Task: estimate the r2SCAN+rVV10 result for LiFeSe2 (R3m).
Answer: volume 22.7 Å³ per atom

Experimentally, NaCuO (I4/mmm) has a volume of 15.27 Å³/atom (diffraction).
Q: What does hybrid DFT (HSE06) give for NaCuO (I4/mmm)?
A: The volume is 15.3 Å³ per atom.